Computed values

crystal	symmetry	system	expt.	theory	result
ordered Mg₀.₅Zn₀.₅GeO₃	R3	Ag_Zn center, 1 in 4	-	DFT-PBEsol	lattice constant a 4.988 Å; lattice constant c 13.97 Å; mean distance from the doped site to its 3 nearest neighbours 2.145 Å; change in volume per atom 1.787 %
GeLuScTiO₆	R3	-	-	DFT (LDA)	lattice constant a 5.237 Å; lattice constant c 15.01 Å
In₃GaAl₂N₆	Cm	-	-	DFT-PBEsol	lattice constant a 17.26 Å; lattice constant b 3.323 Å; lattice constant c 5.465 Å; density 5.849 g/cm³; mean distance to the nearest neighbour 1.961 Å; β of the conventional cell 90.02 °
ordered Cd₀.₅Zn₀.₅O	P3m1	Mg_Zn center, 25% Mg	-	DFT-r2SCAN	lattice constant a 3.390 Å; lattice constant c 5.648 Å; mean distance from the doped site to its 4 nearest neighbours 2.008 Å; change in volume per atom -0.004 %
La₃In₄Ge	I4/mcm	-	a = 8.517, c = 11.902 Å (single crystal, single-crystal X-ray diffraction)	DFT-PBEsol	lattice constant a 8.540 Å; lattice constant c 11.99 Å; density 7.205 g/cm³; mean distance to the nearest neighbour 3.012 Å; mean distance from Ge to its 6 nearest neighbours 3.129 Å
trigonal tellurium	-	I_Te center, 1 in 27	-	PBE+D3(BJ)	lattice constant a 4.284 Å; lattice constant c 6.030 Å; mean distance from the doped site to its 2 nearest neighbours 3.247 Å; change in volume per atom 0.840 %
SnWO₅	Pm	-	-	DFT-r2SCAN	lattice constant a 6.339 Å; lattice constant b 3.768 Å; lattice constant c 7.507 Å
ordered Ba₀.₅Sr₀.₅TiO₃	P4mm	-	-	DFT-PBEsol	lattice constant a 3.929 Å; lattice constant c 7.943 Å
Mg₆S₅Se	P3m1	Sb_Se center, 1 in 4	-	DFT-PBEsol	lattice constant a 4.028 Å; lattice constant c 19.94 Å; mean distance from the doped site to its 4 nearest neighbours 2.726 Å; change in volume per atom 1.004 %
ordered Mg₀.₂₅Zn₀.₇₅O	P4̄m2	Ni_Zn center (site 2 of 2), 1 in 12	-	DFT-PBE	lattice constant a 3.287 Å; lattice constant c 9.105 Å; mean distance from the doped site to its 4 nearest neighbours 1.977 Å; change in volume per atom -0.271 %
PtNi₃Al₄	P4/mmm	Ag_Ni center (site 2 of 2), 8.33% Ag	-	DFT-PBE	lattice constant a 5.886 Å; lattice constant c 3.024 Å; mean distance from the doped site to its 8 nearest neighbours 2.601 Å; change in volume per atom 2.307 %
Al₄B₂As₃Sb₃	P3m1	-	-	DFT-PBEsol	lattice constant a 3.965 Å; lattice constant c 19.88 Å